## V-phase Sc₂AlSi₂, (100)-oriented surface, d_slab = 16.4 Å
HSE results
electron work function: 3.58 eV

## S3 Sc2, F(S) center (3-fold site) in a sheet, 1 in every 21 substituted
GGA-PBEsol results
remark: doubtful
electron work function: 4.97 eV

## Al1 Os1, (110)-oriented slab, ≈11 Å thick, Os → Ir substitution at the outermost Os sites
WC results
electron work function: 5.03 eV

## Pd1 Se6 W1 Zr1 (Cm, no. 8), two-dimensional crystal, 1L
rVV10 results
remark: doubtful
electron work function: 5.52 eV

## TaSe2 (Cmce), sheet, 1 layer
HSE06+D3(BJ) results
electron work function: 5.56 eV
expt.: TaSe2 (P63/mmc): work function = 5.5 eV (film, 4 layers, in-situ ultraviolet photoemission)

## In3 S2 Se2 (C2/m, no. 12), (110)-oriented surface, d_slab = 3.7 Å
PBEsol+D3(BJ) results
electron work function: 5.28 eV

## Al3 Cu1 Ga2 Y3 (P6̄2m, no. 189), (101̄0)-oriented surface, d_slab = 12.0 Å
HSE results
electron work function: 3.33 eV

## In2 Pd2 Sc1 (P3̄m1, no. 164), (0001)-oriented surface, d_slab = 10.9 Å
r²SCAN results
electron work function: 4.07 eV

## Au3 Ga1 In1 Sb1, (100)-oriented slab, thickness ≈ 8 Å, indices referred to the ordered cell
GGA-PBEsol results
electron work function: 4.41 eV

## AuCu4 (I4/m), (110) surface, 8.3 Å film
r²SCAN results
electron work function: 4.35 eV

## As1 Ir1 Te1 (Pmn2₁, no. 31), (100)-oriented surface, d_slab = 5.9 Å
r²SCAN results
electron work function: 4.97 eV

## As2 Nb3 P1 (Imm2, no. 44), (010)-oriented surface, d_slab = 15.2 Å
vdW-DF-cx results
electron work function: 4.43 eV

## Ga2 Rh2 Y1 (P4/nmm, no. 129), (100)-oriented surface, d_slab = 8.4 Å
BLYP results
electron work function: 3.66 eV

## Al1 Co1 La1 (Pbcm, no. 57), (100)-oriented surface, d_slab = 16.7 Å
vdW-DF3-opt1 results
electron work function: 2.53 eV

## Hf4 S1 Te9 Zr1, V(Te) (q = 0) center (site 7 of 9) in a sheet, supercell size: 30 atoms
rev-vdW-DF2 results
remark: doubtful
electron work function: 4.72 eV

## Mo1 N2 Ta1 (P6̄m2, no. 187), (112̄0)-oriented surface, d_slab = 7.2 Å
optB88-vdW results
electron work function: 3.83 eV

## C1 Si3 (Cmcm, no. 63), (001)-oriented surface, d_slab = 10.0 Å
rev-vdW-DF2 results
electron work function: 4.84 eV

## anti-CdI2-type CTa₂, (112̄0)-oriented surface, d_slab = 4.6 Å
r²SCAN results
electron work function: 3.63 eV

## O4 Ti1 W1, (110)-oriented slab, ~7 Å thick ({100} of the parent tetragonal lattice), outermost O replaced by Te
GGA-PBEsol results
electron work function: 4.59 eV

## Au2 In1 Sb1 (R3̄m, no. 166), (112̄0)-oriented surface, d_slab = 8.3 Å
GGA-PBEsol results
electron work function: 4.56 eV

## CmAs (Fm3̄m, no. 225), (001)-oriented surface, d_slab = 5.8 Å
LDA results
electron work function: 3.77 eV

## Ba3 Ge2 Zn4 (C2/m, no. 12), (010)-oriented surface, d_slab = 4.4 Å
GGA-PBEsol results
electron work function: 2.77 eV

## Hf2FeCu (P4/mmm), (110) surface, 8.8 Å film
HLE17 results
electron work function: 4.30 eV

## Co2 Ru5 (R3̄m, no. 166), (112̄0)-oriented surface, d_slab = 4.0 Å
GGA-PBEsol results
electron work function: 4.47 eV